Simulation summary

VO(OH) (Cmc21) was studied in r2SCAN+rVV10, where its mean atomic volume equals 9.1 Å³ per atom.
Within r²SCAN, orthorhombic ZnGa$_2$GeN$_4$ (Pmn2$_1$) is found to have a mean atomic volume of 11.4 Å³ per atom.
orthorhombic ErMnCo (Imma) was studied in r²SCAN, where its mean atomic volume equals 16.4 Å³ per atom.
orthorhombic Ca$_2$AsF$_3$ (P222$_1$) was studied in r²SCAN, where its mean atomic volume equals 16.5 Å³ per atom.
Within r2SCAN+rVV10, orthorhombic AgAlO$_2$ is found to have a mean atomic volume of 12.6 Å³ per atom. When AgAlO2 (Pna21) is measured, the volume is 12.73 Å³/atom (diffraction).
orthorhombic Sc$_3$ZrNb$_2$N$_6$ (Cmcm) was studied in r²SCAN, where its mean atomic volume equals 11.1 Å³ per atom.
Within r2SCAN+U, monoclinic CrTiO$_3$ (Cc) is found to have a mean atomic volume of 10.2 Å³ per atom.
Within HSE, orthorhombic Ba$_3$Sb$_2$ (Fddd) is found to have a mean atomic volume of 56.6 Å³ per atom.
rhombohedral SrAl$_2$GeO$_6$ (R$\bar{3}$) was studied in r²SCAN, where its mean atomic volume equals 12.3 Å³ per atom.
tetragonal PbIn$_4$Te$_3$ (I4/mcm) was studied in r2SCAN+rVV10, where its mean atomic volume equals 30.5 Å³ per atom.
monoclinic ZnN$_2$O$_2$F$_4$ (C2/m) was studied in r2SCAN+rVV10, where its mean atomic volume equals 11.6 Å³ per atom.
Within r²SCAN, tetragonal Li$_4$RhH$_5$ (I4/m) is found to have a mean atomic volume of 7.9 Å³ per atom. In experiments on Li4RhH5 (Cmcm), the volume is 7.78 Å³/atom (diffraction).